First-principles data

| Formula | Space group | Case | Method | Remark | Result | experiment |
|---|---|---|---|---|---|---|
| ZrTiO4 | P2/c | (001) surface, 10.2 Å film | HSE06 | - | E$_{vac}$ − E$_{CBM}$ 3.2 eV | - |
| TaNbN$_{2}$ | P-6m2 | substitutional C on the N site (C$_{\mathrm{N}}$), site fraction 1/24 | SevenNet-l3i5 (machine-learned potential) | - | substitution energy 1.0 eV | - |
| NbW$_{2}$CN$_{2}$ | P3m1 | substitutional Ta on the Nb site (Ta$_{\mathrm{Nb}}$), site fraction 1/4 | LDA | - | DOS within ~0.4 eV of E$_{F}$ 0.291 states/eV per atom | - |
| TiSn$_{2}$Se$_{6}$ | P-3m1 | substitutional In on the Sn site (In$_{\mathrm{Sn}}$), site fraction 1/8 | optB88-vdW | - | max. atomic spin moment m$_{s}$ 0.092 Bohr magnetons | - |
| HfCoNiSi2 | I-4m2 | (100) surface, 3.7 Å film | PBEsol | - | workfunction 4.5 eV | - |
| LaIrSi3 | I4mm | (100) surface, 4.3 Å film | r2SCAN | - | DOS within ~0.2 eV of E$_{F}$ 0.589 states/eV per atom | - |
| Y4InN5 | Immm | (010) surface, 4.8 Å film | optB88-vdW | - | theoretical E$_{g}$ (direct) 1.262 eV | - |
| Mg6S3SeTe2 | Pmm2 | neutral Mg vacancy (site 5 of 6), 24-atom cell | PBEsol | - | average displacement of first-nearest-neighbor atoms away from the defect site -0.014 angstrom; largest displacement of a host atom 0.252 angstrom | - |
| Cd$_{6}$SSe$_{3}$Te$_{2}$ | P3m1 | neutral Te vacancy (V$_{\mathrm{Te}}$) (site 1 of 2), 36-atom cell, chemical potentials of the pure elements | LDA | doubtful: it includes the strain energy of another functional's geometry | formation energy 2.9 eV | - |
| W$_{2}$Mo$_{3}$ | C2/m | (1 0 0) surface, film 12.8 angstroms in thickness | PBEsol | - | surface energy γ 3.4 J m⁻² | - |
| NbWSi$_{4}$ | C2/m | (1 0 0) surface, film 4.0 angstroms in thickness | PBE | - | surface energy γ 2.1 J m⁻² | - |
| double perovskite caesium silver indium bromide | Fm-3m | - | HSE06 | - | theoretical electronic band gap 1.2 eV | optical gap 2.36 eV (powder, diffuse reflectance) |
| CoCu$_{3}$ | Pm-3m | - | PBEsol | - | formation energy per atom 0.2 eV/atom | - |
| PdNiB | Pmn2$_{1}$ | (1 0 0) surface, film 4.6 angstroms in thickness | PBE | - | workfunction 4.8 eV | - |
| manganese bismuthide | P6$_{3}$/mmc | (11-20) surface, film 6.3 angstroms in thickness | WC | - | DOS within ~0.2 eV of E$_{F}$ 0.514 states/eV per atom; spin polarization near E$_{F}$ -15.34 %; max. atomic spin moment m$_{s}$ 3.970 Bohr magnetons | - |
| SnPtS$_{2}$Te$_{2}$ | P2/m | - | optB88-vdW | - | DOS within ~0.4 eV of E$_{F}$ 0.231 states/eV per atom; Voigt–Reuss–Hill shear modulus 18.72 GPa; E$_{VRH}$ 47.27 GPa; polycrystalline Poisson's ratio ν (Hill average) 0.263 | - |
| Cr$_{2}$SbTe | P-6m2 | (11-20) surface, film 6.0 angstroms in thickness | HSE06 | - | net magnetization 1.8 μB/atom | - |
| Al$_{2}$TeSe | - | 2D slab | PBEsol | doubtful | E$_{vac}$ − E$_{CBM}$ 3.7 eV | - |
| layered perovskite KLaTiO$_{4}$ | - | (1 0 0) surface, film 7.6 angstroms in thickness | PBEsol | - | VBM depth below vacuum 4.6 eV | - |
| aluminium nitride | F-43m | - | PET-OMat-S (machine-learned potential) | - | bulk elastic modulus 190 GPa | AlN (wurtzite, P63mc): bulk modulus 208 GPa (powder, high-pressure XRD) |
| orthorhombic NiGe | Pnma | - | r2SCAN | - | cell volume per atom 13 Å^3/atom | volume 13.40 Å³/atom (diffraction) |
| W$_{2}$MoSi$_{6}$ | Fmmm | neutral W vacancy (V$_{\mathrm{W}}$), 27-atom simulation cell | PBE | - | DOS within ~0.4 eV of E$_{F}$ 0.168 states/eV per atom | - |
| α-quartz germanium(IV) oxide | P3$_{2}$21 | - | RPBE | doubtful | directional harmonic mean hole mass ⟨1/m$_{h}$*⟩⁻¹ 4.904 m0 | - |
| ZrTi$_{2}$N$_{3}$ | P-3m1 | - | LDA | - | DOS within ~0.4 eV of E$_{F}$ 0.389 states/eV per atom | - |